1. In₅Hg (space group P-6m2, hexagonal): r2SCAN meta-GGA density 8.177 g/cm³, mean distance to the nearest neighbour 3.317 Å, lattice constant a 3.325 Å, lattice constant c 16.43 Å, mean distance from the In site to its 12 nearest neighbours 3.338 Å
2. Al₂SbP (space group P-4m2, tetragonal), 67% unlike-species pairs, Pm ordering: DFT (PBEsol) density 3.494 g/cm³, mean distance to the nearest neighbour 2.473 Å
3. Sb8Te9 (space group R-3m): PBE+D3(BJ) density 6.616 g/cm³, mean distance to the nearest neighbour 3.020 Å, lattice constant a 4.286 Å, lattice constant c 100.5 Å, mean distance from the Sb site to its first shell of neighbours 3.056 Å; vs experimental value: a = 4.274, c = 102.69 Å (293 K, diffraction)
4. barium zirconium sulfide (space group P6₃/mmc, hexagonal): DFT (PBE) density 4.165 g/cm³, mean distance to the nearest neighbour 2.741 Å, lattice constant a 6.918 Å, lattice constant c 6.247 Å, mean distance from the S site to its 2 nearest neighbours 2.562 Å
5. ZrSiC₂ (space group P3m1, trigonal): DFT (PBE) density 4.425 g/cm³, mean distance to the nearest neighbour 2.004 Å, lattice constant a 3.324 Å, lattice constant c 16.86 Å, mean distance from the Zr site to its 4 nearest neighbours 2.148 Å
6. K₁₀N₃Br (space group P-6m2, hexagonal): DFT (PBEsol) density 1.702 g/cm³, mean distance to the nearest neighbour 2.876 Å, lattice constant a 10.33 Å, lattice constant c 5.410 Å
7. Ge₃S₅Se (space group P3m1, trigonal): PBE+D3(BJ) density 4.254 g/cm³, mean distance to the nearest neighbour 2.435 Å, lattice constant a 3.439 Å, lattice constant c 17.42 Å, mean distance from the Ge site to its 6 nearest neighbours 2.441 Å
8. Zr2HfGeO8 (space group Cm): r2SCAN meta-GGA density 5.641 g/cm³, mean distance to the nearest neighbour 1.925 Å, lattice constant a 12.75 Å, lattice constant b 3.921 Å, lattice constant c 6.901 Å, β of the conventional cell 106.5 °